Computed values

* monoclinic Pt3NiGe2Si2 [Pm], +0.8% isotropic strain within the (010) plane: PBE density of states within about 0.2 eV of the Fermi energy 0.305 states/eV per atom, strain energy per atom 1.076 meV/atom, mean in-plane stress σ_∥ (positive = tensile) 1.402 GPa
* tetragonal ordered AlP0.8As0.2 [I-4]: GFN1-xTB (tight binding) (remark: without LO-TO splitting) ω_max(Γ) 398 cm⁻¹
* orthorhombic CrW3C2N2 [Fmm2], -2.4% isotropic strain within the (001) plane: r²SCAN average volume per atom 9.5 Å³/atom
* orthorhombic MnS [Cmc21]: TASK maximum local spin moment 4.268 μ_B; vs measured: MnS (α, Fm-3m): ordered moment 5 μB (for Mn, low temperature, neutron diffraction)
* orthorhombic FeAs2 [Pnnm]: PET-OMAD-S+D3(BJ) (machine-learned potential) incompressibility 155 GPa
* tetragonal MgLa2O4 [I4/mmm], ε_biax = +1.6% in the (001) plane, all other strains zero: LDA (VWN) (remark: doubtful) hole conductivity effective mass (directional harmonic mean) 1.932 mₑ
* WS2 [P63/mmc]: GFN1-xTB (tight binding) average volume per atom 17.1 Å³/atom; vs measured: volume 17.68 Å³/atom (diffraction)
* tetragonal SrTiO3 [P4mm]: GLLB-SC electron effective mass m* 0.76 mₑ; vs measured: SrTiO3 (phase not stated): electron mass 4.9 m_e (5.3e+20 carriers per cm³, 4.2 K, density-of-states, all ellipsoids, n-type hydrogen-reduced, magnetic susceptibility)
* cubic ScMg3 [Pm-3m]: PET-OMat-S (machine-learned potential) incompressibility 41 GPa
* tetragonal CdTi4P4S [I4/mmm]: MACE-MPA-0 (machine-learned potential) average volume per atom 19.3 Å³/atom
* Ga4PAs3 [I-42m], -4.5% biaxial strain in the (001) plane: HSE06@PBE calculated bandgap 1.45 eV; vs measured: Ga4PAs3 (alloy, F-43m): band gap 1.72 eV (film, photoluminescence)
* wurtzite BeO [P63mc], +1% biaxial strain in the (0001) plane: GW (G₀W₀@PBEsol) calculated bandgap 10.13 eV; vs measured: unstrained BeO (P63mc): band gap 10.59 eV (ground-state structure, not zinc-blende; at Γ)